DFT results

GGA-PBEsol gives tetragonal Au2Zn [I4/mmm, #139] an E_form of -0.17 eV atom⁻¹.

GGA-PBEsol gives Na2AgCl3 [Immm] (+2% biaxial strain in the (001) plane, other dimensions held) (remark: without LO-TO splitting) a highest optical phonon frequency at Γ of 167 cm-1.

WC predicts that rhombohedral YAuO2 [R-3m, #166] has a hole effective mass (harmonic mean over directions) of 0.535 m_0.

GGA-PBEsol gives Ga4Al4P3As5 [Cm] an E_form of -0.42 eV atom⁻¹.

optB88-vdW gives monoclinic Tl2HfBr6 [C2/m, #12] (remark: doubtful: it includes the strain energy of another functional's geometry) an E_form of -1.52 eV atom⁻¹.

optB88-vdW gives Zn2Al [I4/mmm] a V/N of 16.8 Å3/atom.

MEAM (force field) gives rock-salt NbC [Fm-3m] a V/N of 11.9 Å3/atom. Experiment gives NbC (Fm-3m) a volume of 11.16 Å³/atom (diffraction).

HSE gives rhombohedral HgAl4Sb4S [R3m, #160] an E_form of -0.33 eV atom⁻¹.

DFT-LDA predicts that trigonal B3As2Sb [P3m1, #156] ((10-10) plane strained biaxially by -1.5%) has a calculated Eg^dir of 1.437 eV.

OFR2 predicts that tetragonal Mg2ZrAu4Ge [P4/mmm, #123] has an E_form of -0.39 eV atom⁻¹.

r²SCAN predicts that monoclinic Ag2CdGeSe3S [Cm, #8] has a mean nearest-neighbour (NN) distance of sulfur for a coordination number of 4 of 2.465 angstrom and a mean nearest-neighbour (NN) distance of selenium for a coordination number of 4 of 2.590 angstrom.

SOGGA gives cubic MgGeF6 [Fm-3m, #225] (remark: doubtful) a hole effective mass (harmonic mean over directions) of 2.724 m_0.

r²SCAN gives monoclinic Sr2SnSiGe [Pm, #6] a N(E) within ~0.2 eV of EF of 0.297 states/eV per atom.

SevenNet-l3i5 (machine-learned potential) gives hexagonal BaHOBr [P6_3mc, #186] an E_form of -2.05 eV atom⁻¹.

HSE gives trigonal Co2CdGe2 [P-3m1, #164] a V/N of 14.7 Å3/atom.

r2SCAN+D3(BJ) gives rhombohedral ordered GaTe0.5S0.5 [R3m, #160] (under 1 GPa) a unit cell dimension a of 3.829 angstrom, a unit cell dimension c of 23.66 angstrom, a crystallographic density Dx of 4.961 g/cm^3, a mean nearest-neighbor separation of 2.452 angstrom, a minimum distance from S to its nearest neighbors of 2.406 angstrom and a longest S–X distance (X = first-shell neighbor) of 2.406 angstrom.